Calculated properties

CsCoCl3 (P6_3/mmc, #194) by PBEsol → density of states within about 0.2 eV of the Fermi level 0.864 states/eV per atom, spin polarisation near the Fermi level -97.35 %, largest spin moment on one atom 2.433 μB; vs experiment: ordered moment 3.11 μB (for Co, extrapolated to 0 K, by neutron diffraction, on a single crystal)